DFT results

Task: estimate the DFT (PBE) result for IrMoO5 (Amm2) (-2.4% biaxial strain in the (001) plane).
Answer: computed band gap 0.0 eV

Q: What does DFT (PBEsol) give for HfSnO4 (R-3m)?
A: The computed band gap is 2.3 eV.

Q: What does DFT (PBE) give for MgZn5O6 (Cm)?
A: The computed band gap is 1.1 eV.

Task: estimate the DFT (PBE) result for beta-Zn2P2O7 (C2/m).
Answer: computed band gap 3.6 eV

Q: What does HSE06@PBE give for Cs3TaNb2O9 (Cm) (keeping the Rb3TaNb2O9 lattice)?
A: The computed band gap is 3.9 eV.

Q: What does GW (G0W0 from PBE) give for YIn2GaO6 (P-6m2)?
A: The computed band gap is 2.3 eV.

Q: What does PBE+D3(BJ) give for a freestanding sheet of BiSbN2F2 (keeping the BiAsN2F2 lattice)?
A: The computed band gap is 1.4 eV.

Q: What does DFT (PBE) give for InGaP2 (P3m1) (biaxial ε_∥ = -1.6%, (0001) plane)?
A: The computed band gap is 0.6 eV.
Experimentally, unstrained Ga0.5In0.5P (alloy, F-43m) has a band gap of 1.85 eV (direct).

Task: estimate the PBE+D3(BJ) result for HgCdS2 (P4/mmm).
Answer: computed band gap 0.0 eV

Q: What does TPSS give for HfN (F-43m)?
A: The computed band gap is 0.0 eV.
In experiments on HfN (Fm-3m), the band gap is 0 eV (a metal, no gap).

Q: What does DFT (r2SCAN) give for Co2GeSi (P21) (+0.75% uniaxial strain along [100])?
A: The computed band gap is 0.0 eV.

Q: What does hybrid DFT (HSE06) give for ScAl3C3 (P6_3/mmc)?
A: The computed band gap is 0.8 eV.

Task: estimate the DFT (PBE) result for Ni3Cd4 (C2/m).
Answer: computed band gap 0.0 eV

Task: estimate the AM05 result for RuIr3O8 (R-3) (biaxial ε_∥ = -2.4%, (0001) plane).
Answer: computed band gap 0.0 eV

Task: estimate the HSE06@PBE result for Na3CaBiSe4 (P-43m).
Answer: computed band gap 2.5 eV

Task: estimate the DFT (PBEsol) result for TiV3O8 (C2/m) ([100]–[010] shear strain: +2.25%).
Answer: computed band gap 0.0 eV

Q: What does DFT (PBEsol) give for hexagonal-diamond Ge (P63/mmc) (+0.8% uniaxial strain along [11-20])?
A: The computed band gap is 0.0 eV.

Task: estimate the DFT (PBEsol) result for Sn3Ge4Si3 (Cm) (biaxial ε_∥ = +2%, (11-20) plane).
Answer: computed band gap 0.0 eV

Task: estimate the DFT (PBE) result for HfW3Mo2N6 (C2/m) (pressure: 6 GPa).
Answer: computed band gap 0.0 eV

Task: estimate the GW (G0W0 from PBE) result for WMo3S5Se3 (Pm) ([010]–[001] shear strain: +6.75%).
Answer: computed band gap 1.1 eV

Task: estimate the DFT (PBE) result for Li2MgGa (P63/mmc).
Answer: computed band gap 0.0 eV

Q: What does DFT-LDA give for Au2AgIn (P-6m2) (pressure: 0.5 GPa)?
A: The computed band gap is 0.0 eV.

Q: What does DFT (PBEsol) give for Si7Ge3Sn4 (R3m) (biaxial ε_∥ = +2%, (10-10) plane)?
A: The computed band gap is 0.0 eV.

Task: estimate the DFT (PBEsol) result for tetragonal Mo2B (I4/mcm) (-2% biaxial strain in the (001) plane).
Answer: computed band gap 0.0 eV
Experimentally, unstrained Mo2B (I4/mcm) has a band gap of 0 eV (a metal, no gap).